{"compound": "Cd2SSe", "space_group": "P4/mmm", "method": "PBE+D3", "mean atomic volume [Å³/atom]": 21.6}
{"compound": "Pb4SSeTe2", "space_group": "P2/m", "method": "PET-MAD-S 1.6 (machine-learned potential)", "mean atomic volume [Å³/atom]": 31.6}
{"compound": "BaMg4La", "space_group": "F-43m", "method": "DFT (PBEsol)", "mean atomic volume [Å³/atom]": 29.6}
{"compound": "WMoN2", "space_group": "P3m1", "system": "at 2 GPa", "method": "revPBE", "mean atomic volume [Å³/atom]": 10.3}
{"compound": "Ga3Al3As5Sb", "space_group": "Cm", "system": "+2% biaxial strain in the (001) plane", "method": "r2SCAN meta-GGA", "mean atomic volume [Å³/atom]": 24.6}
{"compound": "Ge4SSe7", "space_group": "C2", "system": "+1.5% biaxial strain in the (010) plane", "method": "r2SCAN meta-GGA", "mean atomic volume [Å³/atom]": 28.3}
{"compound": "CdS2Zn", "space_group": "P3m1", "system": "P3m1 order with 25% unlike pairs", "method": "SevenNet-0 (machine-learned potential)", "mean atomic volume [Å³/atom]": 23.2}
{"compound": "Ge2Se2SnTe", "space_group": "P-3m1", "method": "DFT (PBEsol)", "mean atomic volume [Å³/atom]": 24.5}
{"compound": "As3Ga4Sb", "space_group": "Pmm2", "method": "GFN1-xTB (tight binding)", "mean atomic volume [Å³/atom]": 25.2}
{"compound": "Ba3SrTa2O9", "space_group": "P63/mmc", "system": "-1.6% biaxial strain in the (10-10) plane", "method": "r2SCAN meta-GGA", "mean atomic volume [Å³/atom]": 16.4, "lab value": "unstrained Ba3SrTa2O9 (P63/mmc): volume = 16.34 Å³/atom (diffraction)"}
{"compound": "Al5GaSb6", "space_group": "Cm", "method": "PET-MAD-S 1.6 (machine-learned potential)", "mean atomic volume [Å³/atom]": 29.5}
{"compound": "La2LuO6Sc", "space_group": "P-6m2", "method": "SevenNet-l3i5 (machine-learned potential)", "mean atomic volume [Å³/atom]": 15.7}
{"compound": "CdTe2Zn", "space_group": "P-4m2", "method": "AM05", "mean atomic volume [Å³/atom]": 32.1}
{"compound": "Ba2Mn2Sb3Bi", "space_group": "I4mm", "system": "+3% biaxial strain in the (001) plane", "method": "PET-OMat-S (machine-learned potential)", "mean atomic volume [Å³/atom]": 32.3}
{"compound": "Cr2SbTe", "space_group": "P-6m2", "system": "+1.2% biaxial strain in the (0001) plane", "method": "r²SCAN+rVV10", "mean atomic volume [Å³/atom]": 22.4}
{"compound": "As3B2In", "space_group": "Fmm2", "method": "rev-vdW-DF2", "mean atomic volume [Å³/atom]": 21.2}
{"compound": "Al3InN4", "space_group": "Pm", "method": "DFT (PBEsol)", "mean atomic volume [Å³/atom]": 11.7}
{"compound": "AlCsO4Si", "space_group": "C2", "method": "DFT-LDA", "mean atomic volume [Å³/atom]": 15.3, "lab value": "AlCsO4Si (Pna21): volume = 16.22 Å³/atom (diffraction)"}
{"compound": "Br4Cs2Zn", "space_group": "Pnma", "system": "+1.5% uniaxial strain along [010]", "method": "DFT (PBE)", "mean atomic volume [Å³/atom]": 41.5, "lab value": "unstrained Br4Cs2Zn (Pnma): volume = 38.24 Å³/atom (diffraction)"}
{"compound": "O2Ti", "space_group": "P3121", "method": "DFT (PBE)", "mean atomic volume [Å³/atom]": 20.2, "lab value": "O2Ti (P42/mnm): volume = 10.41 Å³/atom (diffraction)"}
{"compound": "Al3CdNi12", "space_group": "P4/mmm", "method": "PET-OMat-S (machine-learned potential)", "mean atomic volume [Å³/atom]": 11.7}
{"compound": "C4NbTa3", "space_group": "Pmm2", "system": "+1.5% uniaxial strain along [001]", "method": "DFT-LDA", "mean atomic volume [Å³/atom]": 11.2}
{"compound": "baddeleyite-type HfO2", "system": "-1.2% biaxial strain in the (001) plane", "method": "r2SCAN meta-GGA", "mean atomic volume [Å³/atom]": 11.2, "lab value": "unstrained HfO2 (P21/c): volume = 11.53 Å³/atom (diffraction)"}
{"compound": "O4Rb4Sn", "space_group": "P-1", "system": "+2% uniaxial strain along [100]", "method": "DFT (PBE)", "mean atomic volume [Å³/atom]": 23.9, "lab value": "unstrained O4Rb4Sn (P-1): volume = 22.45 Å³/atom (293 K, diffraction)"}